PET-MAD-S 1.6 (machine-learned potential) predicts that CuAu-type copper indium diselenide has an arithmetic mean of the Voigt and Reuss shear moduli of 21.22 GPa, an E_VRH of 56.83 GPa, a second-order elastic constant C11 of 96.53 GPa, a second-order elastic constant C12 of 30.88 GPa, a second-order elastic constant C13 of 50.15 GPa and a second-order elastic constant C33 of 73.98 GPa. In the lab, CuInSe2 (I-42d) shows a shear modulus of 21.81 GPa (polycrystal, 295 K, from pulse-echo speeds of sound). In the lab, CuInSe2 (chalcopyrite, I-42d) shows a Young's modulus of 68.8 GPa (ultrasound).
PBEsol gives a (010)-oriented surface of In2GaAl2As5 in Cm (8.3 Å film) an E_vac − E_CBM of 4.1 eV.
PBEsol gives Rh2Sn in Pnma a lattice parameter along the a axis of 5.516 Å, a cell length b of 4.198 Å, a unit-cell parameter c of 8.025 Å, a mass per unit volume of 11.60 g cm⁻³, a mean distance to the closest neighbouring atom of 2.647 Å and a minimum distance between any two atoms of 2.636 Å. As measured, it has a = 5.52, b = 4.221, c = 8.209 Å (diffraction, on the paper's own axes).
PBEsol gives a (100)-oriented surface of VCo3 in I4/mmm (5.2 Å film) (remark: doubtful) a mean distance to the closest neighbouring atom of 2.426 Å, a separation of the film's two opposite outermost atomic planes of 3.540 Å and a minimum distance between any two atoms of 2.412 Å.
LAK gives Bi2Sb2SeSTe4 in Cm a m_e* of 0.15 mₑ.
PBEsol predicts that sinoite (disilicon dinitride oxide) has a heat of formation of -1.8 eV/atom. As measured, it has a formation enthalpy of -887.5 kJ/mol (sinoite, 298.15 K).
PBE gives TiTaO4 in I41md a magnetic moment of 0.2 μ_B/atom.
PBE gives ScRu in R-3m a ρ_0λ along c of 6.271 10⁻¹⁶ Ω m².